DFT results

Pt3Se4Te2 (space group Cm), sheet, 1 layer | HSE06+D3(BJ) | computed smallest direct gap: 1.576 eV
Br₃CsIn (space group R3̄, no. 148) | HSE06 hybrid DFT | computed smallest direct gap: 1.865 eV
HfS₄Sn (space group Pmc2₁, no. 26), isolated sheet, 1 layer thick | vdW-DF-cx | computed smallest direct gap: 0.943 eV
SrSiO3 (space group Pna21), (010) surface, 11.3 Å film | r2SCAN meta-GGA | computed smallest direct gap: 4.526 eV
Hg₂S₄Si (space group I4̄2m, no. 121) | HSE06 hybrid DFT | computed smallest direct gap: 2.387 eV
CaCdHP (space group P6₃mc, no. 186) | HSE06 hybrid DFT | computed smallest direct gap: 2.307 eV | hole mass (harmonic mean over directions): 0.658 m_e
Cd₄HgSeTe₄ (space group Cm, no. 8), (010)-oriented surface, 6.8 Å thick | HSE06 hybrid DFT | computed smallest direct gap: 1.998 eV
BaPdTe (space group I4₁md, no. 109) | HSE06 hybrid DFT | computed smallest direct gap: 1.019 eV | hole mass (harmonic mean over directions): 0.329 m_e
HfS₃Se₃Sn₂ (space group R3, no. 146), isolated sheet, 1 layer thick | r2SCAN+D3(BJ)-ATM | computed smallest direct gap: 1.275 eV
Bi4S3Se3 (space group Pmc21), (110) surface, 7.8 Å film | HSE06 hybrid DFT | computed smallest direct gap: 1.767 eV
S₂SnSr (space group Pmn2₁, no. 31), (110)-oriented surface, 11.7 Å thick | HSE06 hybrid DFT | computed smallest direct gap: 0.933 eV
Ba₂HfOS₃ (space group Immm, no. 71), (010)-oriented surface, 5.0 Å thick | r2SCAN+D3(BJ) | computed smallest direct gap: 3.059 eV
16H polytype of cadmium diiodide (space group P6₃mc, no. 186), isolated sheet, 1 layer thick | rVV10 | computed smallest direct gap: 2.470 eV; vs experiment: CdI2 (4-layer polytype, P-3m1): smallest direct gap = 3.6 eV (film, 150 nm, 295 K, optical absorption)
ordered In₀.₅Al₀.₅P (space group I4̄2d, no. 122), (110)-oriented surface, 4.0 Å thick | GW (G0W0 from r2SCAN) | computed smallest direct gap: 3.857 eV; vs experiment: In0.5Al0.5P (alloy, F-43m): smallest direct gap = 2.61 eV (film, 6e+17 carriers per cm³, p-type cladding layer in laser structure, photoreflectance)
GeSbSe (space group C2/m, no. 12), isolated sheet, 1 layer thick | r2SCAN+rVV10 | computed smallest direct gap: 1.023 eV
Pb2CdSTe2 (space group P-3m1), (11-20) surface, 13.0 Å film | vdW-DF-cx (remark: doubtful: the cells may differ in a second way, such as a distortion that only some of them made, so their differences needn't come from the stated change) | computed smallest direct gap: 1.249 eV
F₅InTi (space group Imm2, no. 44), (010)-oriented surface, 4.5 Å thick | HSE06 hybrid DFT | computed smallest direct gap: 4.248 eV
B₂C₂Ca (space group I4/mcm, no. 140) | HSE12 | computed smallest direct gap: 1.959 eV
Cu₂HgS₃SeSi (space group Cm, no. 8), (010)-oriented surface, 15.5 Å thick | HSE06 hybrid DFT | computed smallest direct gap: 1.806 eV
AsNaSr (space group F4̄3m, no. 216), (110)-oriented surface, 15.1 Å thick | r2SCAN meta-GGA | computed smallest direct gap: 1.451 eV
Mo₃S₂Se₄ (space group Cm, no. 8) | HSE06+D3(BJ) | computed smallest direct gap: 1.981 eV | hole mass (harmonic mean over directions): 0.776 m_e
Mg₃N₄SnSr (space group Cm, no. 8), (010)-oriented surface, 3.4 Å thick | HSE06 hybrid DFT | computed smallest direct gap: 1.306 eV
InGa2Al3P6 (space group C2) | N12-SX | computed smallest direct gap: 2.610 eV
KP (potassium monophosphide) (space group P2₁2₁2₁, no. 19), (100)-oriented surface, 12.0 Å thick | SCAN (remark: doubtful: the gap is so narrow that the bands may be crossed or inverted) | computed smallest direct gap: 0.090 eV